Within PBE, ordered In0.5Ga0.5P in Pmc21 is found to have an average electron effective mass of 0.07 m_e. In the lab, In0.5Ga0.5P (alloy, F-43m) shows an electron mass of 0.092 m_e (film, optically detected cyclotron resonance).

LiInO in P4/mmm (-2.25% biaxial strain in the (001) plane) was studied in SevenNet-l3i5 (machine-learned potential) (remark: without LO-TO splitting), where its highest-frequency Γ mode without LO–TO splitting equals 473 cm⁻¹.

AlNi3 in Fm-3m (at 3 GPa) was studied in LAK, where its electronic density of states near the Fermi level (within about 0.2 eV) equals 0.711 states/eV per atom and its Fermi-surface average of vF equals 3.043 10⁵ m/s.

TiSiP2O in Cc was studied in SevenNet-0 (machine-learned potential), where its incompressibility equals 32 GPa.

PTaO4 in Cmmm was studied in PBE, where its density ρ equals 6.684 g/cm^3, its mean nearest-neighbour (NN) spacing equals 2.007 Å, its a-axis length equals 6.606 Å, its b equals 6.790 Å, its unit-cell parameter c equals 3.056 Å and its mean distance d_avg of the 6 nearest atoms from the P site equals 2.030 Å.

Within SevenNet-0 (machine-learned potential), ordered Mg0.2Zn0.8O in I-4m2 is found to have an incompressibility of 126 GPa.

Within r2SCAN, cubic Laves phase Pt2Na is found to have a lowest Γ-point phonon frequency excluding acoustic modes (imaginary reported as negative) of 76.36 cm⁻¹.

Within PBEsol, SnGe7 in Pmm2 (remark: doubtful) is found to have an electronic density of states near the Fermi level (within about 0.2 eV) of 0.036 states/eV per atom.

Within LDA, wurtzite ZnS is found to have an incompressibility of 87 GPa. In the lab, it shows a bulk modulus of 76 GPa (single crystal).

CdZn5S4Se2 in P3m1 was studied in Stillinger-Weber (force field), where its atomic volume equals 21.6 A^3/atom.

ZrHfAl4C5 in R3m (-1% biaxial strain in the (11-20) plane) was studied in SevenNet-l3i5 (machine-learned potential), where its atomic volume equals 11.9 A^3/atom.

Within AM05, ordered Si0.5Sn0.5 in I-4m2 is found to have an electronic density of states near the Fermi level (within about 0.2 eV) of 0.400 states/eV per atom and a Fermi-surface average of vF of 12.65 10⁵ m/s.